Computed values

1. Sn$_{3}$Ge$_{2}$Si (P3m1): PBEsol+D3(BJ) density of states within about 0.2 eV of the Fermi level 0.020 states/eV per atom
2. WRu$_{3}$ (P6$_{3}$/mmc), fixed TaRu$_{3}$ cell: r2SCAN density of states within about 0.2 eV of the Fermi level 1.051 states/eV per atom
3. Ta$_{2}$BeCo$_{3}$ (R$\bar{3}$m): PBEsol elastic constant C33 426.7 GPa, elastic constant C44 84.46 GPa, Poisson's ratio (Hill average) 0.302, longitudinal speed of sound in a polycrystal 5.608 km/s, transverse speed of sound in a polycrystal 2.986 km/s, elastic Debye temperature 435.6 K
4. Si (Ia-3), +1.5% biaxial strain in the (110) plane, other dimensions held: PBEsol lowest optical phonon at the zone centre (negative if imaginary) 152.2 cm⁻¹
5. La$_{2}$Al$_{2}$Se (R$\bar{3}$m): PET-MAD-S 1.6 (machine-learned potential) formation energy -1.24 eV per atom
6. HgZnSeTe (R3m): HSE06 calculated smallest direct gap 0.290 eV
7. HfZr$_{5}$Ga$_{3}$N$_{3}$ (Cm): PBEsol lowest optical phonon at the zone centre (negative if imaginary) 75.69 cm⁻¹
8. EuLa$_{2}$Ga$_{3}$ (P4/mmm): PBEsol transverse speed of sound in a polycrystal 1.940 km/s, elastic Debye temperature 219.6 K
9. MnP-type PdSi, uniaxially strained by -1.2% along [001]: PET-OMat-S (machine-learned potential) volume 15.0 Å³ per atom [observed: unstrained PdSi (Pnma): volume = 14.65 Å³/atom (diffraction)]
10. BaSr2Zn3O6 (C2), at 4.5 GPa: r2SCAN volume 15.0 Å³ per atom
11. CsY2TlTe4 (P-6m2): PBEsol elastic Debye temperature 175.5 K
12. In$_{2}$AlN$_{3}$ (P3m1), ε$_{biax}$ = -3% in the (0001) plane, all other strains zero: PBEsol energy relative to the unstrained cell 29.46 meV/atom, mean in-plane stress, positive in tension -11.93 GPa
13. In$_{3}$AlP$_{3}$Sb (Pmm2), biaxially strained by +1% in the (100) plane: HSE06 volume 26.8 Å³ per atom
14. Ta$_{3}$Ni (Pm$\bar{3}$n): HISS calculated band gap 0.00 eV
15. In$_{2}$AlNSb$_{2}$ (P3m1), at 6 gigapascals: LDA density of states within about 0.2 eV of the Fermi level 0.241 states/eV per atom
16. Sr$_{2}$Cu$_{2}$GeSi (P4mm): PBEsol density of states within about 0.2 eV of the Fermi level 0.495 states/eV per atom, shear modulus (Hill average) 31.94 GPa, Young's modulus (Hill average) 78.65 GPa, elastic constant C11 121.8 GPa, elastic constant C12 20.94 GPa, elastic constant C13 32.46 GPa